Computed values

Formula, Symmetry, Case, Functional, Remark, Result, observed
GeSb2Se4, R-3m, "+1.5% biaxial strain in the (0001) plane, other dimensions held", GGA-PBE, -, calculated VBM–CBM gap 0.00 eV, -
NbSe2, -, "sheet, +1.2% biaxial strain in its plane", GGA-PBE, -, lowest q = 0 optical phonon frequency ν_opt (minus sign if imaginary) 120.2 cm^-1, -
CaH2O2, -, sheet, GGA-PBEsol, -, CBM effective mass 0.74 m_e, -
GeSi5, P3m1, -, PET-MAD-S 1.6 (machine-learned potential), -, cell volume per atom 20.6 Å³/atom, -
trigonal Al₃PAsSb, "P3m1, trigonal", -, PET-OMat-S (machine-learned potential), -, lowest q = 0 optical phonon frequency ν_opt (minus sign if imaginary) 54.89 cm^-1, -
CoVO4, Cmmm, +1% biaxial strain in the (010) plane, CHGNet 0.3.0 (machine-learned potential), -, cell volume per atom 10.2 Å³/atom, -
tetragonal TiScLa₂O₆, "I4/m, tetragonal", -, r²SCAN, -, D(E_F) 0.378 states/eV per atom; spin polarisation near the Fermi level 93.31 %; maximum spin magnetic moment on a single atom 0.513 μ_B, -
monoclinic ordered Mg₀.₂Zn₀.₈O, "Cm, monoclinic", -, rigid-ion Morse (force field), without LO-TO splitting, highest-frequency Γ mode without LO–TO splitting 652 cm^-1, -
monoclinic BiSbSe₃, "Cm, monoclinic", -, PBE+D3(BJ), -, formation energy from the elements -0.29 eV atom⁻¹, -
monoclinic WNbS₂Se₂, "Pm, monoclinic", -, PBE+D3(BJ), -, a-axis lattice constant 5.678 Å; unit-cell parameter b 3.282 Å; unit-cell parameter c 12.42 Å; theoretical density 7.159 g cm⁻³; average distance from each atom to its closest neighbor 2.475 Å; angle between the a and c axes of the conventional cell 90.00 deg, -
monoclinic TiHfY₂O₇, "Cm, monoclinic", -, GGA-PBEsol, -, "⟨d_NN⟩ (Ti site, 4-fold coordination) 1.847 Å", -
tetragonal Ni₄MnCo₂Fe, "P-4m2, tetragonal", -, r²SCAN, -, calculated VBM–CBM gap 0.00 eV, -
tetragonal ordered BaZr₀.₅Ti₀.₅O₃, "P4mm, tetragonal", -2% (001) biaxial strain, GGA-PBE, -, CBM effective mass 0.65 m_e, -
BiSbO4, P21/c, -3% biaxial strain in the (001) plane, GGA-PBEsol, -, cell volume per atom 14.4 Å³/atom, "unstrained BiSbO4 (C2/c): volume 12.86 Å³/atom (293 K, diffraction)"
cubic SbAs, "Pm-3m, cubic", -, r²SCAN, -, formation energy from the elements 0.45 eV atom⁻¹, -
monoclinic CoLi₂GeO₄, "P2/m, monoclinic", -, r²SCAN, -, magnetic moment 0.38 μB per atom, -
orthorhombic Ga₂InSc₂Al₂N₇, "Imm2, orthorhombic", -, r²SCAN, -, "theoretical density 5.757 g cm⁻³; average distance from each atom to its closest neighbor 2.114 Å; a-axis lattice constant 3.054 Å; unit-cell parameter b 4.374 Å; unit-cell parameter c 21.43 Å; ⟨d_NN⟩ (Al site, 6-fold coordination) 2.129 Å", -
tetragonal Cu₃Co₃Mg₂C₂, "P-4m2, tetragonal", pressure: 2.5 GPa, WC, -, density of electronic states g(E) within roughly 0.2 eV on either side of the Fermi level 0.596 states/eV per atom, -
rhombohedral FeRuBi₂O₆, "R3, rhombohedral", -, GGA-PBEsol, "doubtful: the average over energy may be far from the value at the Fermi level itself, and can even change the other way", density of electronic states g(E) within roughly 0.2 eV on either side of the Fermi level 0.674 states/eV per atom, -
tetragonal NbInO₄, "P-4m2, tetragonal", -, AM05, -, cell volume per atom 11.2 Å³/atom, NbInO4 (P2/c): volume 11.96 Å³/atom (diffraction)
orthorhombic Al₄N₃As, "Amm2, orthorhombic", -, PBE+SOC, doubtful: it includes the strain energy of another functional's geometry, formation energy from the elements -0.88 eV atom⁻¹, -
Sc4AlN5, R-3m, +1% biaxial strain in the (0001) plane, DFT-LDA, -, cell volume per atom 10.5 Å³/atom, -
TaNbTiN3, P-62c, -, PET-OMat-S (machine-learned potential), -, Voigt–Reuss–Hill shear modulus 156.4 GPa; Young's modulus (Voigt–Reuss–Hill average) 393.6 GPa; maximum zone-centre vibrational frequency of the computational cell 705.6 cm^-1; energy relative to the ordered P-6 structure -0.806 meV per atom, -
tetragonal Ga₂InAs₂Sb, "I-4m2, tetragonal", -, PET-OMat-S (machine-learned potential), -, lowest q = 0 optical phonon frequency ν_opt (minus sign if imaginary) 54.13 cm^-1, -
rhombohedral B₂Al₂Sb₃As, "R3m, rhombohedral", -, GGA-PBEsol, -, calculated VBM–CBM gap 0.00 eV, -
monoclinic ordered Sn₀.₅Ge₀.₅Se₀.₂₅S₀.₅Te₀.₂₅, "Pm, monoclinic", -, rev-vdW-DF2, -, cell volume per atom 25.9 Å³/atom, -
InAuS3, C2/c, +1.2% biaxial strain in the (100) plane, GGA-PBE, -, m_h* (harmonic average over directions) 1.632 m_e; strain energy per atom 1.020 meV per atom; mean in-plane stress σ_∥ (positive = tensile) 0.582 GPa, -
Li3V8ZnO16, P-4m2, -, r²SCAN, -, "calculated k-mesh bandgap (can be wider than the actual bandgap, values under 0.1 eV given as 0) 0.00 eV", -
orthorhombic B₄N₃P, "Pmm2, orthorhombic", -, r²SCAN, -, calculated E_g^dir 0.615 eV, -
Ba3Au2, R-3, +2% biaxial strain in the (0001) plane, DFT-LDA, -, density of electronic states g(E) within roughly 0.4 eV on either side of the Fermi level 0.838 states/eV per atom, -
tetragonal TiSi₃O₈, "I-42d, tetragonal", "chemically ordered, I-4", HSE, -, calculated VBM–CBM gap 6.01 eV, -
GdPtBi, F-43m, -, GGA-PBEsol, -, maximum spin magnetic moment on a single atom 6.811 μ_B, "ordered moment 7.6 μB (half-Heusler (MgAgAs type), for Gd, 0 K, neutron powder diffraction)"